When Rh3Hf2Y (space group P4/mmm) is calculated with HSEsol, the volume per atom is 17.8 Å3/atom. When LiSb3O4Cl2 (space group Amm2) (biaxial ε∥ = +1%, (100) plane) is calculated with MACE-MPA-0 (machine-learned potential), the volume per atom is 17.5 Å3/atom. When Sn2MgTe3 (space group P-3m1) is calculated with TPSS, the volume per atom is 30.7 Å3/atom. When SnTeS4 (space group P2/m) is calculated with optB88-vdW, the volume per atom is 24.4 Å3/atom. We ran MACE-MPA-0 (machine-learned potential) on ordered Ba0.5Sr0.5PtAs (space group P-3m1) and found that its volume per atom is 25.1 Å3/atom. When ordered AlP0.75As0.25 (space group Amm2) (biaxial ε∥ = -1.5%, (010) plane) is calculated with DFT (PBEsol), the volume per atom is 20.6 Å3/atom. We ran DFT (PBEsol) on Al4GeO8 (space group C2/m) and found that its volume per atom is 10.0 Å3/atom. We ran DFT (PBEsol) on Sn (space group Pm-3n) and found that its volume per atom is 26.8 Å3/atom. In the lab, Sn (I41/amd) shows a volume of 27.05 Å³/atom (diffraction). When AuY2LiO2Te2 (space group P-4m2) is calculated with DFT-LDA, the volume per atom is 18.7 Å3/atom. When NaTl-type AlLi (biaxial ε∥ = +0.75%, (110) plane) is calculated with DFT (PBEsol), the volume per atom is 16.0 Å3/atom. We ran HSE03 on ordered Hf0.5Ti0.5Nb4 (space group Cmmm) and found that its volume per atom is 18.2 Å3/atom. When Hg4SSeTe2 (space group P3m1) is calculated with TM, the volume per atom is 31.1 Å3/atom. When W3Nb (space group P4_2/mmc) is calculated with r2SCAN+SOC, the volume per atom is 16.6 Å3/atom. We ran DFT (r2SCAN) on Ni2AuGa (space group P4/mmm) (-1.2% biaxial strain in the (001) plane) and found that its volume per atom is 12.8 Å3/atom. When ZrRaO3 (space group Pm-3m) is calculated with DFT-LDA, the volume per atom is 14.7 Å3/atom. When PdMoZr2 (space group P4/mmm) is calculated with vdW-DF3-opt1, the volume per atom is 18.1 Å3/atom. When PtSnSe4 (space group Imma) is calculated with DFT (r2SCAN), the volume per atom is 25.6 Å3/atom. We ran hybrid DFT (HSE06) on Zn2HgCd3Te6 (space group P3m1) and found that its volume per atom is 33.2 Å3/atom. When Hg4BeS4Se (space group R3m) is calculated with mBEEF, the volume per atom is 24.3 Å3/atom. When YGe2TaO8 (space group I-4m2) is calculated with DFT (PBEsol), the volume per atom is 11.8 Å3/atom. We ran DFT (r2SCAN) on CaNiAgSi2 (space group F222) and found that its volume per atom is 17.0 Å3/atom. When ordered Mg0.5Cd0.5S0.5Te0.5 (space group P3m1) is calculated with DFT (PBEsol), the volume per atom is 28.5 Å3/atom. We ran PBEsol+D3(BJ) on AlAsSiSe (space group P3m1) and found that its volume per atom is 22.4 Å3/atom. When Ni2Pt2Fe (space group C2/m) is calculated with DFT (PBEsol), the volume per atom is 12.8 Å3/atom.